Computed values

With HSE06, we obtain for Zr4HfCrN6 [C2/m] a formation energy of -1.35 eV/atom.
With SOGGA, we obtain for Co2GaMn [P4/mmm] (P4/mmm order with 67% unlike pairs) (remark: doubtful: it includes the strain energy of another functional's geometry) a formation energy of -0.22 eV/atom. Measurements on Co2GaMn (Fm-3m) find a formation enthalpy of -120 kJ/mol (powder, 298 K, high-temperature direct synthesis calorimetry).
Calculations on C10H2I2O2S2 [P21/c] (at 1.5 GPa) with MS-PBEl yield a hole mass (harmonic mean over directions) of 1.281 m_e.
With r2SCAN+rVV10, we obtain for Hf4Ni3 [P6/mmm] a volume of 16.0 Å³/atom.
Calculations on ZrPt5Cu2 [I4/mmm] with SevenNet-l3i5 (machine-learned potential) yield a bulk modulus of 198 GPa.
Calculations on InGa3N4 [R3m] with GFN1-xTB (tight binding) yield a volume of 13.9 Å³/atom.
With PET-OMat-S (machine-learned potential), we obtain for VAu2 [Cmcm] (-0.5% biaxial strain in the (001) plane) (remark: doubtful) an energy relative to the unstrained cell of 0.739 meV/atom and a mean in-plane stress, positive in tension of -1.446 GPa.
Calculations on NiPtSi4 [P21212] with HSE06 yield a density of states within about 0.4 eV of the Fermi level of 0.254 states/eV per atom, a shear modulus (Hill average) of 70.29 GPa, a Young's modulus (Hill average) of 183.8 GPa, a Poisson's ratio (Hill average) of 0.307, a longitudinal speed of sound in a polycrystal of 6.044 km/s and a transverse speed of sound in a polycrystal of 3.188 km/s.